Calculated properties

According to DFT (r2SCAN), a (170) slab of CoMnB3 in Cmcm, no. 63 has a work function Φ of 4.92 eV.

According to DFT (r2SCAN), a (331) slab of OsRuV2 in Fm-3m, no. 225 has a work function Φ of 4.36 eV.

At the DFT (r2SCAN) level, a (112) slab of W3Ti in Immm, no. 71 shows a work function Φ of 4.80 eV.

According to DFT (r2SCAN), the (310) surface of TiTaMo in C2/m has a work function Φ of 4.67 eV.

According to r2SCAN+rVV10, a (10-11) slab of sodium thallide in P6_3/mmc, no. 194 has a work function Φ of 2.86 eV.

According to DFT (r2SCAN), a (310) slab of InBa3N in C2/m, no. 12 has a work function Φ of 2.65 eV.

According to DFT (r2SCAN), the (0001) surface of Ag3Au3In in P63/m has a work function Φ of 4.72 eV.

According to DFT (r2SCAN), a (011) slab of Zn7Pt4La3 in Immm, no. 71 has a work function Φ of 3.63 eV.

At the DFT-PBEsol level, a (10-12) slab of BeZrSi in P6_3/mmc, no. 194 shows a work function Φ of 4.43 eV.

According to DFT (r2SCAN), the (211) surface of MgHg2 in I4/mmm has a work function Φ of 4.02 eV.

At the vdW-DF-cx level, a (0001) slab of moncheite (platinum ditelluride) shows a work function Φ of 4.52 eV. In experiments on PtTe2 (1T, P-3m1), the work function is 4.65 eV (single crystal, (001) face, ultraviolet photoelectron spectroscopy).

According to DFT (r2SCAN), a (11-21) slab of Zn3Pd2Sr in P6/mmm, no. 191 has a work function Φ of 3.39 eV.

According to DFT (r2SCAN), a (10-11) slab of Al2Ni7Mg2Pr in R-3m, no. 166 (no spin) has a work function Φ of 3.24 eV.

According to DFT (r2SCAN), a (231) slab of Rh4Ru in I4/m, no. 87 has a work function Φ of 4.80 eV.

According to DFT (r2SCAN), the (111) surface of CoB in Cmcm (no spin) has a work function Φ of 5.33 eV.

At the r2SCAN+rVV10 level, a (110) slab of CsCl-type thorium monotelluride shows a work function Φ of 2.62 eV.

According to DFT (r2SCAN), a (130) slab of LaSr5O6 in C2/m, no. 12 has a work function Φ of 2.77 eV.

According to DFT (r2SCAN), the (110) surface of Hf5BN4 in I4/m has a work function Φ of 2.34 eV.

At the DFT (r2SCAN) level, a (112) slab of InPd6Nb in P4/mmm, no. 123 shows a work function Φ of 4.83 eV.

According to r2SCAN+rVV10, a (105) slab of In4BiTe3 in I4/mmm, no. 139 has a work function Φ of 4.36 eV.

According to DFT (r2SCAN), a (100) slab of Hg5PdCa in P4/mmm, no. 123 has a work function Φ of 3.71 eV.

At the DFT (r2SCAN) level, the (103) surface of Y4Ga2O in I4/mmm shows a work function Φ of 2.61 eV.

According to DFT (r2SCAN), the (111) surface of Ba5Pd2 in C2/c has a work function Φ of 2.32 eV.

According to DFT (r2SCAN), the (103) surface of MnCuAl2 in P4/mmm has a work function Φ of 4.41 eV.

According to r2SCAN+rVV10, a (010) slab of Ag2GeTe3 in Imm2, no. 44 has a work function Φ of 4.94 eV.

At the DFT (r2SCAN) level, a (11-1) slab of SnIr2Dy2 in C2/c, no. 15 shows a work function Φ of 3.59 eV.

At the DFT (r2SCAN) level, a (110) slab of AlYb3O in Pm-3m, no. 221 shows a work function Φ of 2.48 eV.

At the DFT (r2SCAN) level, a (210) slab of B2 RuHf in Pm-3m, no. 221 shows a work function Φ of 3.83 eV.

According to DFT (r2SCAN), a (112) slab of Ni13Co2 in P-1, no. 2 has a work function Φ of 4.92 eV.

At the DFT (r2SCAN) level, a (100) slab of Pt5Ni4 in I4/mmm, no. 139 shows a work function Φ of 4.80 eV.

At the DFT (r2SCAN) level, a (101) slab of Nb2Ta3B6 in Cmmm, no. 65 shows a work function Φ of 4.23 eV.

According to DFT (r2SCAN), a (310) slab of Rh3ZrB in Pm-3m, no. 221 has a work function Φ of 4.45 eV.